DFT results

- ZnTe (zinc telluride) [P6_422], +0.75% (0001) biaxial strain: DFT-PBEsol lattice constant a 4.298 angstrom, length of lattice vector c 9.513 angstrom, mass density 6.317 g/cm^3, mean NN distance 2.671 angstrom, distance from tellurium to the closest atom in its first coordination shell 2.671 angstrom, maximum first-shell bond length around tellurium 2.671 angstrom [experimental value: unstrained ZnTe (zincblende, F-43m): density = 5.64 g/cm³]
- ordered Zr0.75Hf0.25O2 [Amm2], under uniaxial strain of -3% in the [100] direction: DFT-PBE lattice constant a 3.507 angstrom, unit cell dimension b 7.365 angstrom, length of lattice vector c 10.57 angstrom, mass density 7.054 g/cm^3, mean NN distance 2.062 angstrom, distance from zirconium to the closest atom in its first coordination shell 2.050 angstrom
- In3P2As [Imm2]: r²SCAN+D3(BJ)-ATM frequency of the lowest Γ-point optical mode (negative values denote imaginary frequencies) 59.71 cm⁻¹
- AlSiGeTaO8 [I-4m2]: HSE06@PBE computed energy band gap 5.75 eV
- SnTi5N6 [C2/m], +4.5% biaxial strain parallel to (001), zero out-of-plane strain: DFT (LDA) computed energy band gap 0.00 eV
- HgSn2Pb3S6 [P4mm], under 0.5 GPa: DFT-PBEsol volume per atom 24.0 Å³ per atom
- TaSbO5 [I4mm]: MACE-MPA-0 (machine-learned potential) volume per atom 19.0 Å³ per atom
- In2Na2GeS6 [Cc]: DFT (LDA) computed energy band gap 2.06 eV [experimental value: band gap = 3.17 eV (powder, 298 K, UV-vis diffuse reflectance)]